{"compound": "AlPbTe", "space_group": "R-3m", "method": "DFT (LDA)", "N(E) within ~0.2 eV of EF [states/eV per atom]": 0.550}
{"compound": "Sc4YB2N7", "space_group": "Cm", "method": "PET-OMat-S (machine-learned potential)", "Hill-averaged shear modulus GH [GPa]": 64.75, "VRH Young's modulus [GPa]": 164.1, "Poisson's ratio (Hill)": 0.267, "longitudinal wave velocity of the polycrystalline aggregate [km s⁻¹]": 7.300, "vt (polycrystal) [km s⁻¹]": 4.115, "Debye temperature derived from elastic moduli [K]": 594.5}
{"compound": "BaCoFeAs₂", "space_group": "No. 119", "method": "MACE-MPA-0 (machine-learned potential)", "bulk modulus B0 [GPa]": 88}
{"compound": "TlTe", "space_group": "No. 140", "method": "DFT-PBE", "remark": "without LO-TO splitting", "top zone-centre optical mode [cm^-1]": 142}
{"compound": "TlGaSSe", "space_group": "No. 187", "method": "PBE+D3(BJ)", "volume [Å3/atom]": 26.0}
{"compound": "Lu₂Si₂O₇", "space_group": "No. 12", "system": "+2.4% strain applied along the [100] axis", "method": "PET-OMat-S (machine-learned potential)", "volume [Å3/atom]": 12.8, "expt.": "unstrained Lu2Si2O7 (C2/m): volume = 12.51 Å³/atom (293 K, diffraction)"}
{"compound": "CaCu5-type LaCo₅", "space_group": "No. 191", "system": "under biaxial strain of -0.75% in the (0001) plane", "method": "DFT-PBE", "volume [Å3/atom]": 14.4, "expt.": "unstrained LaCo5 (P6/mmm): volume = 14.96 Å³/atom (diffraction)"}
{"compound": "Ga4Te2SeS", "space_group": "Cm", "method": "PET-OMAD-S+D3(BJ) (machine-learned potential)", "remark": "without LO-TO splitting", "top zone-centre optical mode [cm^-1]": 317}
{"compound": "Ga8SnGeO16", "space_group": "P-1", "system": "-1% biaxial strain in the (010) plane", "method": "DFT (r2SCAN)", "unit-cell edge length a [Å]": 6.055, "lattice parameter b [Å]": 6.359, "unit-cell parameter c [Å]": 7.964, "mass density [g/cm3]": 5.733, "mean nearest-neighbour distance [Å]": 1.865, "shortest Sn nearest-neighbour distance [Å]": 1.981}
{"compound": "Al4P3As", "space_group": "Pm", "method": "DFT-PBEsol", "calculated minimum vertical band gap [eV]": 1.314}
{"compound": "Y₃Si₆N₁₁", "space_group": "No. 100", "system": "P = 3 GPa", "method": "TPSS", "calculated VBM–CBM gap [eV]": 3.12}
{"compound": "Y₃Sc₄N₇", "space_group": "No. 166", "system": "R3̄m ordered phase, 43% dissimilar pairs", "method": "DFT-PBEsol", "bulk modulus B0 [GPa]": 191}
{"compound": "WMoSe₃Te", "space_group": "No. 156", "system": "under uniaxial strain of -4.5% in the [11̄00] direction, other dimensions fixed", "method": "PBE+D3(BJ)", "mean nearest-neighbour distance [Å]": 2.536, "shortest W nearest-neighbour distance [Å]": 2.507, "maximum first-shell W–neighbour separation r_max [Å]": 2.711}
{"compound": "Hf₃TaSe₇Te", "space_group": "No. 156", "system": "-1.5% strain applied along the [0001] axis", "method": "rVV10", "avg. transverse strain εT [%]": 0.198}
{"compound": "RuGe", "space_group": "P63/mmc", "method": "DFT-PBEsol", "volume [Å3/atom]": 18.1}
{"compound": "CoCl2", "system": "sheet", "method": "DFT (r2SCAN)", "formation energy from the elements [eV per atom]": -1.03}